Calculated properties

[DFT-PBE] palladium(111) surface, 13.4 Å slab: work function = 5.10 eV; vs expt.: work function = 5.67 eV ((111) face, from a review of measurements)
[optB88-vdW] sudburyite (palladium monoantimonide), (11-20) surface plane, 4.1 Å slab: work function = 4.23 eV
[DFT (LDA)] BiSbTe3, neutral missing bismuth atom (v_Bi) in a sheet, 20-atom host supercell (remark: doubtful): work function = 5.32 eV
[DFT-PBEsol] HfSTe, 2D form (remark: doubtful): work function = 4.69 eV
[DFT (LDA)] D019 Ni3Sn(0001) surface, 4.2 Å slab: work function = 4.82 eV
[DFT-PBEsol] TaNbAsP(010) surface in Imm2, 5.1 Å slab: work function = 4.47 eV
[DFT (LDA)] TiSnS4 in C2/m, 2D form, 3 layers thick (remark: doubtful): work function = 6.52 eV
[DFT-PBEsol] Cr3NiSb4(10-10) surface in P-3m1, 3.4 Å slab: work function = 4.61 eV
[DFT (LDA)] Fe3Ge(111) surface in Pm-3m, 10.5 Å slab: work function = 4.98 eV
[DFT-PBE] HfZrSi2, (100)-oriented slab, ~11 Å thick, indexed on the ordered crystal's axes, outermost Zr replaced by Ti: work function = 3.99 eV
[PW91] PtNiSi2(010) surface in Pmn21, 10.8 Å slab: work function = 4.89 eV
[DFT-PBEsol] Hf2NbN3 in Immm, (001) surface, 19.0 Å film: work function = 3.61 eV
[DFT-PBEsol] Au, (111) film, about 12 Å thick, with Al for the outermost Au: work function = 4.31 eV
[DFT-PBE] GeAsSe, neutral missing arsenic atom (v_As) in a sheet, 24-atom host supercell (remark: doubtful): work function = 4.70 eV
[DFT-HSE06] half-Heusler ScAuSn(110) surface in F-43m, 20.7 Å slab (remark: doubtful): work function = 3.99 eV
[DFT-PBEsol] diiron silicide(001) surface in I4/mmm, 17.6 Å slab: work function = 4.64 eV
[DFT-PBEsol] C54-titanium disilicide(001) surface, 6.4 Å slab: work function = 3.68 eV; vs expt.: TiSi2 (Fddd): work function = 3.95 eV
[DFT (LDA)] CoAuPb4(100) surface in I422, 10.3 Å slab: work function = 4.12 eV
[r²SCAN+SOC] tungsten hemicarbide(001) surface in Pbcn, 5.2 Å slab: work function = 4.00 eV; vs expt.: W2C (phase not stated): work function = 4.58 eV (Richardson constant 190 A/cm2K2)
[DFT-r2SCAN] Re2C(10-10) surface in P63/mmc, 7.4 Å slab: work function = 5.06 eV
[DFT-r2SCAN] Cr2In(100) surface in I4/mmm, 9.0 Å slab: work function = 4.05 eV
[vdW-DF-cx] PtPdSi2 in P21/m, (010) surface, 5.3 Å film: work function = 4.70 eV
[DFT-PBE] SrSnP, (100) film, about 9 Å thick (on the ordered crystal's own axes), with Bi for the outermost Sn: work function = 3.65 eV
[DFT-r2SCAN] PtPdGeSi(001) surface in P21/m, 6.1 Å slab: work function = 4.56 eV
[DFT-PBEsol] Ag3Pt(111) surface in Pm-3m, 9.3 Å slab: work function = 4.94 eV
[DFT (LDA)] PtNiGe2(010) surface in P21/m, 5.5 Å slab: work function = 4.76 eV
[DFT (LDA)] LiAg2Ge, (110)-oriented slab, about 9 Å thick, with magnesium in place of the outermost silver: work function = 3.86 eV
[DFT (LDA)] molybdenum(110) surface, 13.4 Å slab: work function = 5.12 eV; vs expt.: work function = 4.83 eV (single crystal, (110) face, field emission Fowler-Nordheim slope)
[MS2] Au3Cd(111) surface in Pm-3m, 9.7 Å slab: work function = 4.94 eV
[DFT (LDA)] indium monoantimonide(010) surface in Pmmn, 8.8 Å slab: work function = 4.64 eV; vs expt.: InSb (F-43m): work function = 4.62 eV
[DFT (LDA)] RuCoSi2(001) surface in P21, 9.1 Å slab: work function = 4.66 eV
[RPBE] SnSb2Te4, indium dopant on a tin site (In_Sn) in a sheet, 1 in every 4 substituted: work function = 4.49 eV